Calculated properties

As measured, IrY (Pm-3m) has a formation enthalpy of -132 kJ/mol, or -0.683 eV/atom (powder, direct synthesis calorimetry at 1473 K). At the HSE06, corrected for spin-orbit coupling level, CsCl-type IrY shows an E_f of -0.87 eV/atom.
In experiments on TiTe2 (P-3m1), the formation enthalpy is -50.9 kcal/mol. According to PBE0, 1T-titanium ditelluride in P-3m1, #164 has an E_f of -0.84 eV/atom.
At the LAK level, Hg3Tl2Te4 in C2/c, #15 shows an E_f of -0.18 eV/atom.
At the PBEsol level, BaNiF4 in Cmc21 shows an E_f of -2.79 eV/atom.
At the r2SCAN+D4 level, chalcopyrite FeAgSe2 shows an E_f of -0.31 eV/atom.
At the vdW-DF-cx level, spinel CuRh2S4 in Fd-3m shows an E_f of -0.50 eV/atom.
As measured, PbPt (P63/mmc) has a formation enthalpy of -69 kJ/mol, or -0.36 eV per atom (give or take 0.034, by direct synthesis calorimetry). At the r2SCAN level, PbPt in P6_3/mmc, #194 shows an E_f of -0.30 eV/atom.
According to r2SCAN, RbPSe6 in Pca2_1, #29 has an E_f of -0.42 eV/atom.